Calculated properties

We ran DFT (PBE) on trigonal Ba7V2Al11 [P-3m1] and found that its lattice constant a is 6.038 Å and its lattice constant c is 17.25 Å.
When hexagonal WCr3N4 [P-6m2] (-2.4% isotropic strain within the (11-20) plane) is calculated with DFT (PBE) (remark: doubtful), the lattice constant a is 2.733 Å, the lattice constant c is 10.30 Å, the density is 9.676 g/cm³, the mean distance to the nearest neighbour is 2.021 Å, the shortest distance from W to its first shell of neighbours is 2.087 Å and the longest distance from W to its first shell of neighbours is 2.110 Å.
We ran DFT (PBEsol) on Al4HfZrC5 [R3m] (-2% biaxial strain in the (0001) plane) and found that its lattice constant a is 3.255 Å, its lattice constant c is 41.12 Å, its density is 5.779 g/cm³, its mean distance to the nearest neighbour is 2.056 Å, its shortest distance from Hf to its first shell of neighbours is 2.297 Å and its longest distance from Hf to its first shell of neighbours is 2.328 Å.
We ran PBE+U on cubic NaBa4V3O12 [Im-3m] and found that its lattice constant a is 8.111 Å.
When TaNbO5 [P21/m] is calculated with DFT (PBEsol), the lattice constant a is 3.909 Å, the lattice constant b is 3.829 Å, the lattice constant c is 12.93 Å, the density is 6.071 g/cm³, the mean distance to the nearest neighbour is 1.880 Å and the β of the conventional cell is 90.52 °.
When cubic BaFI [F-43m] (at 4 GPa) is calculated with DFT-LDA, the lattice constant a is 7.164 Å, the density is 5.117 g/cm³, the mean distance to the nearest neighbour is 3.102 Å and the mean distance from the I site to its 4 nearest neighbours is 3.102 Å. In experiments on BaFI (P4/nmm), the density is 5.45 g/cm³ (Eu-doped).
We ran DFT (PBEsol) on tetragonal Mn3Al [I4/mmm] (+2% isotropic strain within the (001) plane) and found that its lattice constant a is 3.827 Å, its density is 6.623 g/cm³, its mean distance to the nearest neighbour is 2.521 Å, its shortest distance from Al to its first shell of neighbours is 2.521 Å, its longest distance from Al to its first shell of neighbours is 2.706 Å and its strain normal to the (001) plane is -3.416 %.
We ran DFT (PBE) on hexagonal InGa3 [P63/mmc] and found that its lattice constant a is 6.106 Å, its lattice constant c is 5.254 Å, its density is 6.342 g/cm³ and its mean distance to the nearest neighbour is 3.003 Å.
When cubic Au2PdSn [Fm-3m] is calculated with DFT (PBEsol), the lattice constant a is 6.540 Å, the density is 14.70 g/cm³ and the mean distance to the nearest neighbour is 2.832 Å.
We ran DFT (PBEsol) on Li2AgSn [F-43m] and found that its lattice constant a is 6.481 Å, its density is 5.867 g/cm³ and its mean distance to the nearest neighbour is 2.806 Å. As measured, Li2AgSn (F-43m) has a = 6.552 Å (diffraction).
We ran DFT (PBE) on monoclinic LaAsS3 [P21/m] and found that its lattice constant a is 5.385 Å, its lattice constant b is 6.476 Å, its lattice constant c is 6.894 Å, its density is 4.448 g/cm³, its mean distance to the nearest neighbour is 2.398 Å and its β of the conventional cell is 105.7 °.
When cubic Co20Al3C6 [Fm-3m] is calculated with DFT (PBE), the lattice constant a is 10.33 Å.
When tetragonal La3Ti2N3O4 [I-4m2] (uniaxial strain ∥ [001]: -1.5%) is calculated with DFT (PBEsol), the lattice constant a is 3.922 Å, the lattice constant c is 20.22 Å, the density is 6.601 g/cm³, the mean distance to the nearest neighbour is 2.119 Å, the shortest distance from N to its first shell of neighbours is 1.904 Å and the longest distance from N to its first shell of neighbours is 1.964 Å.
When In8TeSeS6 [Cm] (-1.5% biaxial strain in the (010) plane) is calculated with DFT (PBE), the lattice constant a is 9.902 Å, the lattice constant b is 8.201 Å, the lattice constant c is 11.69 Å, the density is 5.044 g/cm³, the mean distance to the nearest neighbour is 2.567 Å and the shortest distance from Se to its first shell of neighbours is 2.653 Å.
We ran DFT (PBE) on α-MnTe [P63/mmc] and found that its lattice constant a is 4.087 Å, its lattice constant c is 6.405 Å, its density is 6.542 g/cm³, its mean distance to the nearest neighbour is 2.852 Å, its shortest distance from Te to its first shell of neighbours is 2.852 Å and its longest distance from Te to its first shell of neighbours is 2.852 Å. In experiments on MnTe (P63/mmc), a = 4.12, c = 6.7 Å (NiAs type, composition may deviate from nominal) and the density is 6.2 g/cm³ (hexagonal).
When Cr3Si-type Ti3Pt (uniaxial strain ∥ [111]: +1.5%) is calculated with DFT (PBE), the lattice constant a is 5.048 Å, the density is 8.745 g/cm³, the mean distance to the nearest neighbour is 2.594 Å, the shortest distance from Ti to its first shell of neighbours is 2.524 Å, the longest distance from Ti to its first shell of neighbours is 3.121 Å and the mean transverse strain is -0.503 %. In the lab, unstrained Ti3Pt (A15, Pm-3n) shows a = 5.033 Å.
We ran DFT (PBE) on rhombohedral sodium niobium oxide [R3m] (-1.5% isotropic strain within the (0001) plane) and found that its lattice constant a is 5.547 Å, its lattice constant c is 7.061 Å, its density is 4.339 g/cm³, its longest distance from O to its first shell of neighbours is 2.106 Å and its strain normal to the (0001) plane is 1.321 %. As measured, unstrained NaNbO3 (lueshite, Pbcm) has a density of 4.44 g/cm³.
When monoclinic BaEuNi4P4 [C2/m] (+1.2% isotropic strain within the (100) plane) is calculated with DFT (PBEsol), the lattice constant a is 11.48 Å, the lattice constant b is 3.909 Å, the lattice constant c is 7.839 Å, the density is 6.501 g/cm³, the mean distance to the nearest neighbour is 2.406 Å and the shortest distance from P to its first shell of neighbours is 2.195 Å.
We ran DFT (PBEsol) on rhombohedral ZnMn3O7 [R-3] (-1% isotropic strain within the (0001) plane) and found that its lattice constant a is 7.432 Å, its lattice constant c is 14.47 Å, its density is 4.927 g/cm³, its mean distance to the nearest neighbour is 1.867 Å, its shortest distance from O to its first shell of neighbours is 1.838 Å and its longest distance from O to its first shell of neighbours is 1.954 Å. Experiment gives unstrained ZnMn3O7 (R-3) a = 7.55, c = 14.22 Å (X-ray diffraction).
We ran DFT (PBEsol) on orthorhombic CsAuTe [Pmma] (-1.2% isotropic strain within the (001) plane) and found that its lattice constant a is 5.853 Å, its lattice constant b is 5.324 Å, its lattice constant c is 7.333 Å, its density is 6.649 g/cm³, its mean distance to the nearest neighbour is 2.980 Å and its shortest distance from Au to its first shell of neighbours is 2.616 Å. When CsAuTe (Pmma) is measured, a = 6.211, b = 5.327, c = 7.172 Å (diffraction, on the paper's own axes).
We ran DFT (PBEsol) on tetragonal tungsten(VI) oxide [P4/nmm] and found that its lattice constant a is 5.338 Å, its lattice constant c is 3.914 Å and its density is 6.905 g/cm³. In the lab, it shows a = 5.25, c = 3.915 Å (tetragonal, above 700 °C). In the lab, WO3 (P21/c) shows a density of 7.16 g/cm³.
When coesite (SiO2) [C2/c] (-3% biaxial strain in the (001) plane) is calculated with DFT (PBEsol), the lattice constant a is 6.961 Å, the lattice constant b is 12.07 Å, the lattice constant c is 7.192 Å, the density is 3.002 g/cm³, the mean distance to the nearest neighbour is 1.609 Å and the shortest distance from O to its first shell of neighbours is 1.586 Å. In experiments on SiO2 (coesite, C2/c), a = 7.143, c = 12.36 Å (296 K, monoclinic setting with gamma = 120 deg, X-ray diffraction, on the paper's own axes). In experiments on unstrained SiO2 (low moganite, C2/c), the density is 2.62 g/cm³ (298 K, crystallographic).
When orthorhombic Sc2ZrAs2S2 [Pmmm] (+1.5% isotropic strain within the (010) plane) is calculated with DFT (PBEsol), the lattice constant a is 5.242 Å, the lattice constant b is 5.252 Å, the lattice constant c is 5.381 Å, the density is 4.428 g/cm³, the mean distance to the nearest neighbour is 2.622 Å and the shortest distance from As to its first shell of neighbours is 2.621 Å.
We ran DFT (PBE) on SiC [Imm2] (-3% biaxial strain in the (001) plane) and found that its lattice constant a is 3.016 Å, its lattice constant b is 14.88 Å, its lattice constant c is 4.695 Å, its density is 3.160 g/cm³, its mean distance to the nearest neighbour is 1.749 Å and its shortest distance from C to its first shell of neighbours is 1.589 Å. When unstrained SiC (phase not stated) is measured, the density is 3.17 g/cm³ (298 K, synthetic).